Computed values

Formula & Space group & Functional & V/N [Å³ per atom] & experiment \\
\hline
BSb & P63/mmc & rev-vdW-DF2 & 23.2 & - \\
HCoO2 & Cmcm & r²SCAN & 7.5 & HCoO2 (P63/mmc): volume = 7.77 Å³/atom (diffraction) \\